When a sheet of InSe (-0.75% biaxial strain in its plane) is calculated with HSE06@PBE, the calculated minimum direct band gap is 2.628 eV.
We ran GW (G0W0@PBE) on AlIn2N3 in P-3m1 (at 2 GPa) and found that its calculated minimum direct band gap is 1.670 eV.
Measurements on unstrained SiO2 (P42/mnm) find an optical gap of 8.75 eV (single crystal, 290 K, optical absorption threshold). When SiO2 in P6222 (+1% uniaxial strain along [0001]) is calculated with PBE0@PBE, the calculated minimum direct band gap is 8.281 eV.
We ran LDA on BaSrZr2O6 in Fm-3m (-0.8% biaxial strain in the (001) plane) and found that its calculated minimum direct band gap is 3.237 eV.
In experiments on unstrained Cd2BaP2 (P-3m1), the band gap is 1.46 eV (powder, photoluminescence). We ran WC on Cd2BaP2 in P-3m1 (+1% biaxial strain in the (11-20) plane) and found that its calculated minimum direct band gap is 0.427 eV.
We ran HSE06@PBE on AgPF4 in Cmmm and found that its calculated minimum direct band gap is 3.567 eV.
When PtSnZrSe6 in R3 (+1.6% biaxial strain in the (0001) plane, other dimensions held) is calculated with HSE06@PBE, the calculated minimum direct band gap is 1.520 eV.
When MoWS2Te2 in P3m1 is calculated with GW (G0W0@PBE), the calculated minimum direct band gap is 1.675 eV.
We ran HSE06@PBE on Ge4S2SeTe in Pm and found that its calculated minimum direct band gap is 1.195 eV.
In the lab, unstrained Y2O3 (Ia-3) shows an optical gap of 5.61 eV (polycrystal, Tauc analysis of the UV absorption edge). We ran GLLB-SC on Y2O3 in R-3c (-1.5% biaxial strain in the (0001) plane) and found that its calculated minimum direct band gap is 8.521 eV.
When AlAgCs2Br6 in Fm-3m is calculated with HSEsol, the calculated minimum direct band gap is 2.271 eV.
When HgPbS2 in R-3m is calculated with HSEsol, the calculated minimum direct band gap is 1.324 eV.
We ran HSE06@PBE on CdPbSeTe in R3m and found that its calculated minimum direct band gap is 1.382 eV.
We ran PBEsol on a two-dimensional crystal of Sn2Pb2I7Br (+1% biaxial strain in its plane) and found that its calculated minimum direct band gap is 2.496 eV.
Experiment gives TiCaO3 (orthorhombic perovskite, Pnma) a smallest direct gap of 3.5 eV (Gamma-Gamma, approximate). When TiCaO3 in P4mm is calculated with GW (G0W0@PBE), the calculated minimum direct band gap is 4.635 eV.
When Cs2Rb2Se3S3 in Cm is calculated with HSE06+D3(BJ), the calculated minimum direct band gap is 2.050 eV.
We ran PBE on TiSiO4 in R-3m (at 4 GPa) and found that its calculated minimum direct band gap is 3.298 eV.
When a two-dimensional crystal of Sb2Te3 (+4% uniaxial strain in its plane, at right angles to a shortest lattice vector, other dimensions held) is calculated with PBE, the calculated minimum direct band gap is 0.801 eV.
We ran HSE06 on Na6SbBi in P-6m2 (on the lattice of Na6AsBi) and found that its calculated minimum direct band gap is 0.670 eV.
Measurements on BN (hexagonal (h-BN), P63/mmc) find a smallest direct gap of 6.45 eV (film, doped, 300 K, photocurrent excitation spectroscopy). We ran HSE06@PBE on w-BN (+1.5% uniaxial strain along [11-20]) and found that its calculated minimum direct band gap is 9.832 eV.
When Sr2MgGe2O7 in P-421m (+0.5% uniaxial strain along [001]) is calculated with r2SCAN, the calculated minimum direct band gap is 4.411 eV.
We ran PBE on ZnPbS2 in R-3m (remark: doubtful: the gap is so narrow that the bands may be crossed or inverted) and found that its calculated minimum direct band gap is 0.976 eV.
As measured, InP (F-43m) has a band gap of 1.34 eV (298 K). We ran GW (G0W0@PBE) on zinc-blende InP in F-43m and found that its calculated minimum direct band gap is 1.199 eV.
When ordered CdS0.5Se0.5 in R3m is calculated with r2SCAN, the calculated minimum direct band gap is 1.128 eV.